DFT results

crystal  symmetry  method  remark  result  observed
filled skutterudite LaRu4P12  -  optB88-vdW  -  elastic modulus C33 287 GPa; elastic modulus C44 101 GPa; elastic modulus C66 101 GPa  -
α-NiS  P63/mmc  PBE0  -  theoretical minimum direct energy gap 3.26 eV  -
holmium orthoferrite  Pnma  PBE  -  formation energy -2.43 eV per atom  formation enthalpy -1364 kJ/mol (298.15 K, solid-state electrochemical cells and DSC)
half-Heusler LuPtBi  -  MS2  -  cell parameter a 6.573 Å  a = 6.58 Å (half-Heusler (MgAgAs type), single crystal, X-ray diffraction)
sodium β-alumina (NaAl11O17)  -  rev-vdW-DF2  -  formation energy -3.13 eV per atom  -
rock salt barium oxide  -  r2SCAN+rVV10  -  cell volume per atom 21.0 Å³ per atom  -
GdAlO3 perovskite  Pnma  r2SCAN+D4  -  Gd spin moment 6.86 μB  ordered moment 6.1 μB (for Gd, below 0.83 of the Néel temperature, neutron diffraction)
BaMnO3  P63mc  LDA  the highest of several in any direction  LO phonon frequency at Γ 697 cm^-1  -
sodium oxide  Fm-3m  LDA  -  formation energy -1.41 eV per atom  formation enthalpy -414.22 kJ/mol, or -1.431 eV/atom (298.15 K)
rock salt gadolinium nitride  -  HSEsol  -  theoretical band gap Eg 0.00 eV  GdN (Fm-3m): band gap 0.95 eV (film, 95 nm, optical absorption)
Pd2ZrGa  Fm-3m  PBE  -  formation energy -0.72 eV per atom  -
C14 TiCr2  -  rev-vdW-DF2  -  K0 206 GPa  bulk modulus 159 GPa (C14)
CsCl-type LaAg  Pm-3m  vdW-DF2  -  cell parameter a 3.942 Å  a = 3.78 Å (CsCl type, 298 K)
La3S4  I-43d  r2SCAN  -  cell parameter a 8.758 Å  a = 8.748 Å (Th3P4 type)
antifluorite Li2Se  Fm-3m  LAK  -  cell parameter a 6.025 Å  a = 6.017 Å (295 K)
marcasite-type RuAs2  Pnnm  B3LYP  -  theoretical band gap Eg 1.32 eV  band gap 0.8 eV
BaMn2P2  I4/mmm  BLYP  -  formation energy -0.80 eV per atom  -
K2PdSe10  Pbam  PBE  -  theoretical minimum direct energy gap 0.87 eV  -
ammonium chloride phase III  -  r2SCAN+D3  -  G (polycrystalline average) 15.5 GPa; isotropic Young's modulus 39.3 GPa; effective isotropic Poisson ratio 0.268; elastic modulus C11 49.5 GPa; elastic modulus C12 17.7 GPa; elastic modulus C13 17.7 GPa  -
B11 ZrAg  -  BEEF-vdW  -  cell volume per atom 20.7 Å³ per atom  volume 19.85 Å³/atom (diffraction)
barium magnesium fluoride  Cmc21  rev-vdW-DF2, Reuss's bound, as under hydrostatic pressure  -  K0 56 GPa  bulk modulus 60.65 GPa (orthorhombic, 293 K, adiabatic, Hill average of measured single-crystal constants, ultrasonic pulse)
GdB6  Pm-3m  HSEsol  -  cell parameter a 4.076 Å  a = 4.12 Å (D2_1 (CaB6 type))
lead(II) oxide  P4/nmm  r2SCAN0  -  formation energy -1.20 eV per atom  formation enthalpy -219.2 kJ/mol (litharge, tetragonal, B10 type, 298 K)
cesium silver antimony chloride double perovskite  -  HSEsol  -  cell volume per atom 29.7 Å³ per atom  volume 30.32 Å³/atom (213 K, diffraction)